Within DFT-HSE06, ZnCd<sub>5</sub>S<sub>3</sub>Te<sub>3</sub> (space group Cm) is found to have a calculated largest energy gap near the Fermi level of 1.497 eV and a calculated E<sub>LUMO</sub> − E<sub>HOMO</sub> of 1.497 eV.

Within HSE12, BaBPO5 (space group P3121) is found to have a calculated largest energy gap near the Fermi level of 8.092 eV and a calculated E<sub>LUMO</sub> − E<sub>HOMO</sub> of 8.092 eV.

Within B3LYP, a neutral Se interstitial in MgCdZn2Se4 (space group Pmm2) (32-atom cell) is found to have a calculated largest energy gap near the Fermi level of 2.498 eV and a calculated E<sub>LUMO</sub> − E<sub>HOMO</sub> of 2.498 eV.

Cadmium substituting for selenium (Cd<sub>Se</sub>) in β-InSe (1 in 16) was studied in r2SCANh (remark: doubtful), where its calculated largest energy gap near the Fermi level equals 0.545 eV. As measured, undoped InSe (P63/mmc) has a band gap of 1.34 eV (single crystal, 17 K, optical absorption edge).

Within r2SCAN+D3(BJ), Au substituting for Cd (site 2 of 2) in AcCd2BiO6 (space group R3) (1 in 6) is found to have a calculated largest energy gap near the Fermi level of 1.545 eV and a calculated E<sub>LUMO</sub> − E<sub>HOMO</sub> of 0.000 eV.

Ca substituting for Mg (6-fold site) in Mg2PdO4 (space group Imma) (1 in 16) was studied in PBE0, where its calculated largest energy gap near the Fermi level equals 3.092 eV and its calculated E<sub>LUMO</sub> − E<sub>HOMO</sub> equals 3.092 eV.

Within rVV10+U, a neutral interstitial H atom in UCu2P2O10 (space group #12) (30-atom supercell) (remark: doubtful) is found to have a calculated largest energy gap near the Fermi level of 0.691 eV.

Rhenium substituting for zinc (Re<sub>Zn</sub>) (site 2 of 2) in α-V<sub>2</sub>Zn<sub>3</sub>O<sub>8</sub> (1 in 6) was studied in PBEsol0 (remark: doubtful), where its calculated largest energy gap near the Fermi level equals 1.819 eV, its calculated E<sub>LUMO</sub> − E<sub>HOMO</sub> equals 1.819 eV, its total magnetic moment per cell equals 1 μ_B and its largest atomic spin magnetic moment equals 2.249 μ_B. As measured, undoped V2Zn3O8 (Cmce) has a band gap of 2.96 eV (powder, UV-vis absorption edge with integrating sphere).

Within DFT-HSE06, selenium substituting for antimony (Se<sub>Sb</sub>) in SnCsSb (space group P3m1) (1 in 9) (remark: doubtful) is found to have a calculated largest energy gap near the Fermi level of 0.307 eV, a total magnetic moment per cell of 0.500 μ_B and a largest atomic spin magnetic moment of 0.034 μ_B.

Within HSEsol, neutral aluminum on the gallium site (Al<sub>Ga</sub>) (site 2 of 4) in AlGa<sub>4</sub>In<sub>3</sub>N<sub>8</sub> (space group Pm) (32-atom cell) is found to have a calculated largest energy gap near the Fermi level of 1.923 eV and a calculated E<sub>LUMO</sub> − E<sub>HOMO</sub> of 1.923 eV.

Arsenic substituting for sulfur (As<sub>S</sub>) (site 1 of 6) in Hf<sub>2</sub>S<sub>3</sub>Se (space group P3m1) (4.17% As) was studied in DD-r2SCANH, where its calculated largest energy gap near the Fermi level equals 1.124 eV and its calculated E<sub>LUMO</sub> − E<sub>HOMO</sub> equals 0.000 eV.

Fe substituting for Zn in ZnO2 (space group Pa-3) (12.5% Fe) was studied in AK13 (remark: doubtful), where its calculated largest energy gap near the Fermi level equals 1.332 eV. Measurements on ZnO2 (Pa-3) find a band gap of 4.6 eV (nanostructure, optical absorption).